* Hf2TaNbGe2 (Immm): vdW-DF-cx electronic density of states near the Fermi level (within about 0.2 eV) 0.456 states/eV per atom
* tetragonal Ge$_{2}$Ta$_{3}$Zr (I4mm, No. 107): PET-MAD-S 1.6 (machine-learned potential) c$_{11}$ 175.3 GPa, c$_{12}$ 184.4 GPa, c$_{13}$ 91.54 GPa, c$_{33}$ 331.7 GPa, c$_{44}$ 53.95 GPa
* ilmenite-type magnesium metagermanate (R$\bar{3}$, No. 148), (10$\bar{1}$0) biaxial strain, ε$_{∥}$ = +3%, ε$_{⊥}$ = 0: OFR2 calculated lowest direct band-gap energy E$_{dir}$ 3.604 eV [expt.: unstrained MgGeO3 (Pbca): optical gap 5.68 eV (polycrystal, 295 K, diffuse reflectance)]
* tetragonal Cl$_{5}$Cs$_{2}$Sc (P4/mmm, No. 123): WC lowest q = 0 optical phonon frequency ν$_{opt}$ (minus sign if imaginary) 42.38 cm-1
* BiSbO4 (P1): r²SCAN+D3(BJ)-ATM mean electronic dielectric constant ε$_{∞}$ 5.600, long-wavelength refractive index n$_{∞}$ averaged over polarisation directions 2.366
* monoclinic Ga$_{2}$InSeTe$_{2}$ (Cm, No. 8): HSE06+D3(BJ) calculated E$_{gap}$ 1.58 eV
* monoclinic AgB$_{2}$CuS$_{2}$Se$_{2}$ (C2, No. 5): r2SCAN meta-GGA lowest q = 0 optical phonon frequency ν$_{opt}$ (minus sign if imaginary) 41.58 cm-1, mean electronic dielectric constant ε$_{∞}$ 8.059, long-wavelength refractive index n$_{∞}$ averaged over polarisation directions 2.839
* rhombohedral NaPt$_{2}$Se$_{3}$ (R$\bar{3}$m, No. 166): PET-OMAD-S (machine-learned potential) c$_{44}$ 8.21 GPa, ν$_{VRH}$ 0.312, v$_{L}$ (polycrystal) 2.576 km/s, S-wave velocity of the polycrystalline material 1.345 km/s, Debye temperature from elastic wave velocities 159.1 K